First-principles data

- rhombohedral Mg2ScBiO6 in No. 146, substitutional Hf on the Sc site (Hf_Sc), sublattice concentration 1/7: PBEsol calculated width of the largest electronic gap close to EF 1.859 eV, calculated electronic gap between occupied and empty levels 0.000 eV
- tetragonal Ga2S2Te in No. 109, substitutional Bi on the S site (Bi_S), sublattice concentration 1/16: HSE06 calculated width of the largest electronic gap close to EF 1.549 eV, calculated electronic gap between occupied and empty levels 0.659 eV, total magnetization of the cell 1 Bohr magnetons, maximum local spin moment 0.158 Bohr magnetons
- orthorhombic Ga4P3As in No. 36, neutral vacant As site (Va_As), simulation box of 32 atoms: r²SCAN calculated width of the largest electronic gap close to EF 0.444 eV, calculated electronic gap between occupied and empty levels 0.000 eV; vs expt.: GaP0.75As0.25 (alloy, F-43m): band gap 2.12 eV (300 K, indirect, single-crystal epitaxial film, optical measurement)
- LiBa2CuP2 in P-6m2: PBE0 calculated width of the largest electronic gap close to EF 1.667 eV, calculated electronic gap between occupied and empty levels 1.667 eV
- monoclinic GaAlBAs3 in No. 8: LDA calculated width of the largest electronic gap close to EF 0.686 eV, calculated electronic gap between occupied and empty levels 0.686 eV
- monoclinic BaN3Cl in No. 11, neutral N-on-Cl antisite defect (N_Cl), simulation box of 30 atoms: HSE06 calculated width of the largest electronic gap close to EF 2.796 eV, calculated electronic gap between occupied and empty levels 2.796 eV, total magnetization of the cell 2 Bohr magnetons, maximum local spin moment 1.797 Bohr magnetons
- InGa3As2Sb2 in C2, Al substituting for In, 1 in 4: r²SCAN calculated width of the largest electronic gap close to EF 0.494 eV, calculated electronic gap between occupied and empty levels 0.494 eV
- stannite Cu2CdSnS4: HSE06 (remark: doubtful) calculated width of the largest electronic gap close to EF 1.013 eV; vs expt.: band gap 1.24 eV (stannite, 300 K, direct, average or recommended value)
- beta-HgB4O7, neutral vacant Hg site (Va_Hg), simulation box of 48 atoms: DD-RSH-CAM calculated width of the largest electronic gap close to EF 4.269 eV, calculated electronic gap between occupied and empty levels 3.356 eV, total magnetization of the cell 2 Bohr magnetons, maximum local spin moment 0.478 Bohr magnetons
- trigonal Ga3Al3P4As2 in No. 156: PBEsol calculated width of the largest electronic gap close to EF 1.304 eV, calculated electronic gap between occupied and empty levels 1.304 eV
- hexagonal BeO in No. 176: r2SCAN+D4 calculated width of the largest electronic gap close to EF 7.040 eV, calculated electronic gap between occupied and empty levels 7.040 eV; vs expt.: BeO (wurtzite, P63mc): band gap 10.6 eV
- BaGdCl5 in C2/c, neutral Cl vacancy (site 1 of 3), 28-atom cell: HISS calculated width of the largest electronic gap close to EF 5.464 eV, calculated electronic gap between occupied and empty levels 0.246 eV, total magnetization of the cell 29 Bohr magnetons, maximum local spin moment 7.145 Bohr magnetons
- chalcopyrite CuBSe2: DD-r2SCANH calculated width of the largest electronic gap close to EF 2.338 eV, calculated electronic gap between occupied and empty levels 2.338 eV
- monoclinic PtTeCl2 in No. 11, substitutional Se on the Cl site (Se_Cl) (1-fold site), sublattice concentration 1/16: HSE06 calculated width of the largest electronic gap close to EF 1.279 eV, calculated electronic gap between occupied and empty levels 0.000 eV, total magnetization of the cell 1 Bohr magnetons, maximum local spin moment 0.414 Bohr magnetons
- Ca3V2O8 in C2/m, Co substituting for V, 1 in 8: r²SCAN calculated width of the largest electronic gap close to EF 1.146 eV, calculated electronic gap between occupied and empty levels 1.146 eV; vs expt.: undoped Ca3V2O8 (R3c): optical gap 3.55 eV (powder, UV-vis diffuse reflectance onset)
- FeRh2Se4 in P-1: HSE06 calculated width of the largest electronic gap close to EF 0.780 eV, calculated electronic gap between occupied and empty levels 0.780 eV, maximum local spin moment 3.542 Bohr magnetons
- O1-NiO2 in P-3m1, Cd substituting for Ni, 16.7% Cd: evGW0@r2SCAN (remark: doubtful) calculated width of the largest electronic gap close to EF 0.907 eV
- tetragonal NaCdSb in No. 129, substitutional Hg on the Cd site (Hg_Cd), sublattice concentration 1/8: HISS calculated width of the largest electronic gap close to EF 0.466 eV, calculated electronic gap between occupied and empty levels 0.466 eV
- trigonal BeHg2Te3 in No. 156: HSE06 calculated width of the largest electronic gap close to EF 0.522 eV, calculated electronic gap between occupied and empty levels 0.522 eV
- cubic Ba6HfO8 in No. 225: WC calculated width of the largest electronic gap close to EF 2.623 eV, calculated electronic gap between occupied and empty levels 2.623 eV
- orthorhombic Cu2ZnSiSe4 in No. 31, substitutional In on the Si site (In_Si), sublattice concentration 1/4: HSE06 calculated width of the largest electronic gap close to EF 1.543 eV, calculated electronic gap between occupied and empty levels 0.000 eV; vs expt.: undoped Cu2ZnSiSe4 (wurtz-stannite, Pmn21): band gap 2.2 eV (indirect, E parallel to c, extrapolated to 0 K)
- rhombohedral Nb2Mo2O11 in No. 166, substitutional W on the Mo site (W_Mo), sublattice concentration 1/4: HSE06+D3(BJ) calculated width of the largest electronic gap close to EF 3.544 eV, calculated electronic gap between occupied and empty levels 3.544 eV
- PbClBr in Pnma, Sn substituting for Pb, 1 in 8: HSE06 calculated width of the largest electronic gap close to EF 3.921 eV, calculated electronic gap between occupied and empty levels 3.921 eV
- Zn2GeO4 in R-3, neutral Ge vacancy, 42-atom cell: DSH calculated width of the largest electronic gap close to EF 3.894 eV, calculated electronic gap between occupied and empty levels 3.894 eV, total magnetization of the cell 2 Bohr magnetons, maximum local spin moment 0.879 Bohr magnetons; vs expt.: undoped Zn2GeO4 (R-3): band gap 4.9 eV (300 K)